Calculated properties

Formula  Space group  Case  Method  Remark  Result  measured
I6Pb2Sn  P3m1, no. 156  Bi(Pb) (site 2 of 2), 1 in every 8 substituted  vdW-DF-C09  doubtful: the moment doesn't fit the electron count, so bands are partly filled on this k-mesh  calculated largest spacing between adjacent energy levels near the Fermi level 1.603 eV; calculated occupied-unoccupied gap 0.000 eV  -
MgCdTe2  R3m  neutral Te-on-Mg antisite, 28-atom cell  HSE06@PBE  -  calculated largest spacing between adjacent energy levels near the Fermi level 1.595 eV; calculated occupied-unoccupied gap 1.595 eV  -
M-yttrium niobate  -  N(O) (3-fold site), 12.5% N doping  r²SCAN  -  calculated largest spacing between adjacent energy levels near the Fermi level 2.075 eV; calculated occupied-unoccupied gap 1.134 eV  undoped YNbO4 (monoclinic fergusonite, C2/c): band gap = 4.55 eV (powder, UV-vis diffuse reflectance)
SiGe5N8  Pm  -  HSEsol  -  calculated largest spacing between adjacent energy levels near the Fermi level 4.083 eV; calculated occupied-unoccupied gap 4.083 eV  -
MgCdGa4O8  F-43m  Sn substituting for Ga, 25% Sn  PBE+D3(BJ)  -  calculated largest spacing between adjacent energy levels near the Fermi level 1.435 eV; calculated occupied-unoccupied gap 0.000 eV  -
As3GaIn3P  Pmm2, no. 25  As(In)⁰ (site 1 of 3), 32-atom supercell  LAK  -  calculated largest spacing between adjacent energy levels near the Fermi level 0.344 eV; calculated occupied-unoccupied gap 0.344 eV  -
CdMgTe3Zn  P3m1, no. 156  -  LDA  -  calculated largest spacing between adjacent energy levels near the Fermi level 1.111 eV; calculated occupied-unoccupied gap 1.111 eV  -
CuInS2  P63/mmc  Zn substituting for In, 1 in 8  PBEsol  -  calculated largest spacing between adjacent energy levels near the Fermi level 0.811 eV; calculated occupied-unoccupied gap 0.000 eV  undoped CuInS2 (chalcopyrite, I-42d): band gap = 1.55 eV (direct)
In2GaAlO6  P1  neutral Ga-on-In antisite (4-fold site), 30-atom cell  PBE  -  calculated largest spacing between adjacent energy levels near the Fermi level 1.614 eV; calculated occupied-unoccupied gap 1.614 eV  -
BrCl5K6  P2/m, no. 10  -  PBEsol  -  calculated largest spacing between adjacent energy levels near the Fermi level 4.543 eV; calculated occupied-unoccupied gap 4.543 eV  -
Ge4STe3  Pm, no. 6  v(Ge)⁰ (site 3 of 4), 32-atom supercell  PBEsol  -  calculated largest spacing between adjacent energy levels near the Fermi level 0.369 eV; calculated occupied-unoccupied gap 0.000 eV  -
Mg3SSeTe  P3m1, no. 156  Sb(Mg) (next to 1 S and 3 Se), 1 in every 12 substituted  SCAN  -  calculated largest spacing between adjacent energy levels near the Fermi level 0.285 eV; calculated occupied-unoccupied gap 0.024 eV  -
ClI3Pb2  P3m1, no. 156  -  HSE06@PBE  -  calculated largest spacing between adjacent energy levels near the Fermi level 2.759 eV; calculated occupied-unoccupied gap 2.759 eV  -
InN3Sc2  P-3m1, no. 164  -  PBEsol  -  calculated largest spacing between adjacent energy levels near the Fermi level 0.991 eV; calculated occupied-unoccupied gap 0.991 eV  -
MgH2 (magnesium hydride)  Imma, no. 74  v(H)⁰ (2-fold site), 72-atom supercell  B3LYP  doubtful  calculated largest spacing between adjacent energy levels near the Fermi level 2.233 eV  -
MgSiO3 (magnesium metasilicate)  C2/m, no. 12  Mg(Si)⁰, 30-atom supercell  PBEsol  -  calculated largest spacing between adjacent energy levels near the Fermi level 3.991 eV; calculated occupied-unoccupied gap 0.000 eV  undoped MgSiO3 (enstatite, Pbca): band gap = 8.8 eV (300 K, normal-incidence specular reflectance)